DFT results

With DFT (LDA), we obtain for KLiPdCl6 (space group P312, No. 149) a V/N of 24.0 Å³/atom.

With DFT-HSE06, we obtain for MoNi4 (space group I4/m) a V/N of 11.2 Å³/atom. As measured, MoNi4 (I4/m) has a volume of 11.66 Å³/atom (diffraction).

Calculations on Cs6BiSbTe6 (space group R3m, No. 160) with DFT-HSE06 yield a V/N of 50.1 Å³/atom.

Calculations on Mg2Ir2LiZn3 (space group C222, No. 21) with PET-OMAD-S (machine-learned potential) yield a V/N of 14.2 Å³/atom.

Calculations on Cs2CuAuCl2Br4 (space group I4/mmm, No. 139) with DFT-HSE06 yield a V/N of 33.8 Å³/atom.

Calculations on SmCu2Sn2 (space group P4/nmm, No. 129) with DFT-PBEsol yield a V/N of 20.6 Å³/atom.

Calculations on Mg2Zr6Co3Ru5 (space group Pm) with DFT-PBEsol yield a V/N of 15.8 Å³/atom.

With DFT-r2SCAN, we obtain for W3PN2 (space group R32, No. 155) a V/N of 11.9 Å³/atom.

With DFT-HSE06, we obtain for RbLiTe (space group P4/nmm, No. 129) a V/N of 32.4 Å³/atom.

Calculations on MnFe3CoPd2Ni (space group C2/m) with MACE-MPA-0 (machine-learned potential) yield a V/N of 12.9 Å³/atom.

With rVV10, we obtain for 14H-PbI2 (space group P3m1) a V/N of 42.7 Å³/atom. When PbI2 (R-3m) is measured, the volume is 41.84 Å³/atom (diffraction).

With PET-OMat-S (machine-learned potential), we obtain for Sc3Ni2Ga (space group P4/mmm, No. 123) a V/N of 16.9 Å³/atom.

With DFT-PBEsol, we obtain for KAgInCl6 (space group C2) a V/N of 28.8 Å³/atom.

Calculations on Ca3PClBr2 (space group P4/mmm) with PBEsol+D3(BJ) yield a V/N of 26.3 Å³/atom.

Calculations on B1 neptunium monosulfide with SevenNet-l3i5 (machine-learned potential) yield a V/N of 21.1 Å³/atom.

Calculations on Ta5TiIn2 (space group I4/mmm) with HISS yield a V/N of 18.4 Å³/atom.